DFT results

PBEsol run on Hf2GeSiO8 [No. 82], under biaxial strain of +0.8% in the (001) plane finished: volume per atom = 10.0 Å³/atom
PBEsol run on Pb2TiSnO6 [No. 123], keeping the Ca2TiSnO6 lattice finished: mean NN distance = 2.100 Å, average distance from the Pb site to its 12 nearest neighbors = 2.785 Å
RPBE run on fcc titanium finished: stiffness matrix element C44 = 58.83 GPa, Poisson's ratio (Voigt–Reuss–Hill average) = 0.340, speed of sound (longitudinal, polycrystalline) = 5.859 km s⁻¹, polycrystalline shear wave velocity = 2.887 km s⁻¹, Debye temperature ΘD from the average sound velocity = 369.5 K [observed: Ti (P63/mmc): Poisson's ratio 0.31 (polycrystal, 298 K), transverse speed of sound 3.1 km/s (iodide titanium crystal bar); Ti (phase not stated): longitudinal speed of sound 6070 m/s, or 6.07 km/s (polycrystal, 293 K, isotropic, unbounded solid); Ti (α, hcp, P63/mmc): Debye temperature 426 K]
PBE run on zinc-blende gallium nitride [No. 216] (remark: without LO-TO splitting) finished: highest-frequency Γ mode without LO–TO splitting = 513 cm⁻¹ [observed: highest zone-centre phonon 552 cm⁻¹]
r2SCAN run on PtNiSi2 [No. 26], external pressure of 15 GPa (remark: without LO-TO splitting) finished: highest-frequency Γ mode without LO–TO splitting = 447 cm⁻¹
rigid-ion Morse (force field) run on gamma-nickel orthosilicate finished: volume per atom = 9.5 Å³/atom [observed: volume 9.30 Å³/atom (296 K, diffraction)]
MACE-MPA-0 (machine-learned potential) run on AlP [Pa-3] finished: Voigt–Reuss–Hill shear modulus = 40.90 GPa, E_Hill = 105.4 GPa, stiffness matrix element C11 = 137.5 GPa, stiffness matrix element C12 = 55.95 GPa, stiffness matrix element C44 = 41.00 GPa
PBEsol run on orthorhombic calcium fluoride, external pressure of 2.5 GPa finished: volume per atom = 11.9 Å³/atom [observed: CaF2 (Fm-3m) at ambient pressure: volume 13.50 Å³/atom (100 K, diffraction)]
r²SCANh run on Sr4RhTaO8 [No. 12], shear strain of +6.75% between the [100] and [010] directions finished: theoretical bandgap energy = 1.70 eV
GW (G0W0@PBE) run on GaAl2Sb3 [No. 156], external pressure of 4 GPa finished: theoretical Eg (direct) = 1.337 eV
GFN1-xTB (tight binding) run on WS2 (tungsten disulfide) [No. 194], +2.4% biaxial (0001) strain at constant perpendicular cell length (remark: without LO-TO splitting) finished: highest-frequency Γ mode without LO–TO splitting = 434 cm⁻¹ [observed: WS2 (P63/mmc): highest zone-centre phonon 438 cm⁻¹ (at 300 K, by infrared reflectance, on a pressed pellet)]
SCAN run on CoPdNiSi6 [No. 44], uniaxial [010] strain of +1.6% finished: theoretical bandgap energy = 0.00 eV
PBEsol run on CuAl2Se4 [No. 227] finished: K0 = 78 GPa
PBEsol run on Ta5MoC6 [No. 12], shear strain of +3.6% between the [010] and [001] directions finished: theoretical bandgap energy = 0.00 eV
r²SCAN+rVV10 run on Ge2SbAsTe5 [No. 156] (remark: doubtful: the gap is so narrow that the bands may be crossed or inverted) finished: theoretical Eg (direct) = 0.156 eV
PBEsol run on SnGeO4 [No. 65], uniaxial [010] strain of -1.2% finished: volume per atom = 10.7 Å³/atom
r2SCAN run on Na2CoSn2O6 [No. 43] finished: highest spin moment of any atom = 2.630 μB
PBE run on PdBi [P63/mmc] finished: DOS within ~0.2 eV of EF = 0.501 states/eV per atom, ħω_p (directional average) = 6.763 eV, bare in-plane plasma frequency ωp,ab = 6.974 eV, Drude plasma frequency for light polarized along c = 6.320 eV, bulk resistivity × MFP, directional mean = 10.41 10⁻¹⁶ Ω m², ρλ figure of merit for basal-plane transport = 9.941 10⁻¹⁶ Ω m²
GW (G0W0@PBEsol) run on high cristobalite (silica) finished: theoretical bandgap energy = 8.62 eV [observed: SiO2 (phase not stated): band gap 9.0 eV (indirect)]
rev-vdW-DF2 run on PdAuSn8 [C222], -0.75% biaxial strain in the (001) plane finished: DOS within ~0.2 eV of EF = 0.404 states/eV per atom
GW (G0W0@PBEsol) run on Sc2InGaO6 [P-3m1], +1.5% uniaxial strain along [0001] finished: theoretical Eg (direct) = 3.227 eV
PBE run on HfTi3Si4 [No. 6] finished: DOS within ~0.4 eV of EF = 0.391 states/eV per atom
SevenNet-l3i5 (machine-learned potential) run on Zn6GaAl3O12 [No. 8], +2% biaxial (001) strain at constant perpendicular cell length finished: E_strain = 9.730 meV atom⁻¹, average in-plane normal stress (+ tensile, − compressive) = 6.738 GPa
HSE06@PBE run on KYHf2Se6 [No. 38] finished: theoretical Eg (direct) = 1.746 eV